[HISS] VSe2H, sheet, two layers, parallel, Se over V: electron affinity = 4.1 eV
[PBEsol] TaNbCo₃Ru (P2/c, monoclinic), superlattice with 2/2 periodicity: formation energy per atom = -0.2 eV/atom
[PBEsol] HfNbPt₂Ge₂ (Pmn2₁, orthorhombic): formation energy per atom = -0.8 eV/atom
[PBEsol] Rb₂AlGaS₄ (C2, monoclinic), superlattice with 1/1 periodicity (remark: doubtful): orientationally averaged effective hole mass (harmonic average) = 2.003 m0
[WC] EuHCl (P4/nmm): max. atomic spin moment m_s = 6.761 μB
[HISS] chromium thiochloride, free-standing 2D crystal: net magnetization = 1.0 Bohr magnetons per atom
[r2SCAN] W₂Co₅Ir₅ (Pmmm, orthorhombic), superlattice with 1/1 periodicity (remark: doubtful: it includes the strain energy of another functional's geometry): formation energy per atom = 0.0 eV/atom
[PBEsol] FeCoPt₂Ni₂ (P6̄m2, hexagonal), superlattice with 1/1 periodicity: electronic density of states near the Fermi level (within about 0.4 eV) = 0.989 states/eV per atom, spin polarization ratio near the Fermi energy = -57.63 %, max. atomic spin moment m_s = 2.878 μB, orbital moment of the most magnetic element = 0.045 μB
[MACE-MPA-0 (machine-learned potential)] TiCo (Pm3̄m, cubic): formation energy per atom = -0.4 eV/atom; vs experimental value: formation enthalpy = -82.6 kJ/mol (298 K, direct synthesis calorimetry)
[PBEsol] TaTiW2 (P4/mmm), 1 + 1 superlattice: atomic volume = 16 Å³/atom
[BEEF-vdW] Co2PtPdSi2 (P-4m2) (remark: doubtful: it includes the strain energy of another functional's geometry): formation energy per atom = -0.4 eV/atom
[HSE12+SOC] BaAgS₂ (Cmcm, orthorhombic): theoretical bandgap energy = 0.0 eV
[TASK] YInO3 (P63/mmc): orientationally averaged effective hole mass (harmonic average) = 1.999 m0
[PBEsol] delafossite copper aluminum dioxide (R3̄m, rhombohedral): formation energy per atom = -2.1 eV/atom
[OFR2] MgCdZnHgSe₄ (Pm, monoclinic), superlattice with 2/2 periodicity (remark: doubtful: it includes the strain energy of another functional's geometry): formation energy per atom = -0.7 eV/atom
[HSE03] Zn₂In₂As₂SeS (Pm, monoclinic), superlattice with 1/1 periodicity: theoretical bandgap energy = 0.8 eV